Simulation summary

Within r2SCAN meta-GGA, Gd$_{2}$NiSnO$_{6}$ (space group P2$_{1}$/c, no. 14) is found to have a bulk modulus of 174 GPa. CoF$_{3}$ (cobalt trifluoride) (space group C2/c, no. 15) was studied in spin-polarised G0W0@HSE06 (with PBE+U's spin-orbit coupling added), where its splitting of the conduction edge between the spins by G0W0 from HSE06 with spin-orbit coupling equals 0.00 eV, its band gap by G0W0 from HSE06 with spin-orbit coupling equals 5.62 eV and its margin from the conduction edge up to the lowest empty d level by G0W0 from HSE06 with spin-orbit coupling equals 0.00 eV. Ho$_{3}$Al$_{2}$ (space group P4$_{2}$/mnm, no. 136) was studied in DFT (PBE), where its shear modulus equals 34.5 GPa and its Young's modulus equals 87 GPa. Measurements on VOF (rutile, P42/mnm) find a density of 4.46 g/cm³ (directly observed density). VOF (vanadium(III) oxyfluoride) (space group Pmn2$_{1}$, no. 31) was studied in r2SCAN meta-GGA, where its density equals 4.38 g/cm³, its energy above competing phases equals -40 meV/atom, its cohesive energy equals 5.77 eV/atom and its states at Fermi level equals 0.09 per eV per atom. Experiment gives LuB2C2 (P4/mbm) a volume of 9.76 Å³/atom (diffraction). Within DFT (PBE), LuB$_{2}$C$_{2}$ (space group P4/mbm, no. 127) is found to have a volume of 9.8 Å³ per atom. Na$_{2}$(N$_{3}$)F (space group C2/c, no. 15) was studied in r2SCAN meta-GGA, where its formation energy equals -1.06 eV per atom. LaAuOSe (space group Cmme, no. 67) was studied in r2SCAN meta-GGA, where its net magnetic moment equals 0.00 μB per atom. Within HSE06 hybrid DFT, AgAuF$_{6}$ (space group R-3m, no. 166) is found to have a calculated band gap of 2.54 eV. CsAgFeTe2 (space group I-4m2) was studied in r²SCAN+rVV10, where its density equals 5.90 g/cm³, its energy above competing phases equals 64 meV/atom and its cohesive energy equals 3.26 eV/atom. Within HSEsol, AgBBe<sub>3</sub>Se<sub>5</sub> (space group P1) is found to have a calculated least direct gap of 3.47 eV and a density of 5.13 g/cm³. Within r2SCAN meta-GGA, Sc2Sn (space group Pnma) is found to have a volume of 23.0 Å³ per atom. Within r²SCAN+rVV10, LiSiO (space group P-3m1) is found to have a net magnetic moment of 0.00 μB per atom. Cs$_{4}$Cu$_{3}$(SeO$_{3}$)$_{4}$ (space group P-1, no. 2) was studied in r²SCAN+rVV10 (remark: the magnetic order is undecided), where its net magnetic moment equals 0.04 μB per atom. Rb$_{2}$Sn$_{2}$O$_{3}$ (space group I2$_{1}$3, no. 199) was studied in the Wannier-Mott model (on r²SCAN's masses and permittivity) (remark: by the Wannier-Mott model), where its calculated binding energy of the exciton that the optical gap counts equals 0.13 eV. NiTa$_{3}$S$_{6}$ (space group Cm, no. 8) was studied in r2SCAN meta-GGA, where its density equals 7.57 g/cm³, its energy above competing phases equals 11 meV/atom, its cohesive energy equals 5.77 eV/atom and its states at Fermi level equals 0.26 per eV per atom. RbAg$_{4}$Br$_{5}$ (space group I-4, no. 82) was studied in r2SCAN meta-GGA, where its density equals 4.51 g/cm³, its energy above competing phases equals 52 meV/atom and its cohesive energy equals 2.60 eV/atom. Within r2SCAN meta-GGA, CoBeSi (space group Imm2, no. 44) is found to have a formation energy of -0.33 eV per atom. Within r2SCAN meta-GGA, KCuF$_{4}$ (space group I4/mcm, no. 140) is found to have a calculated band gap of 1.33 eV. La$_{4}$CoCd (space group F-43m, no. 216) was studied in r2SCAN meta-GGA, where its net magnetic moment equals 0.00 μB per atom. MnVSe$_{2}$ (space group Fd-3m, no. 227) was studied in r2SCAN meta-GGA, where its density equals 5.65 g/cm³, its energy above competing phases equals 68 meV/atom and its cohesive energy equals 4.17 eV/atom. Experimentally, MnF4 (phase not stated) has a formation enthalpy of -1108 kJ/mol, or -2.297 eV/atom (298 K). MnF4 (space group Fdd2) was studied in r²SCAN+rVV10, where its formation energy equals -2.61 eV per atom. Th(BH$_{4}$)$_{4}$ (space group I422, no. 97) was studied in r²SCAN+rVV10, where its volume equals 7.2 Å³ per atom. NaTl$_{4}$O$_{2}$I (space group C2/c, no. 15) was studied in r²SCAN+rVV10, where its density equals 7.85 g/cm³, its energy above competing phases equals 53 meV/atom and its cohesive energy equals 3.04 eV/atom. Zr$_{8}$CuCd (space group P4/mmm, no. 123) was studied in DFT (PBEsol), where its formation energy equals -0.08 eV per atom.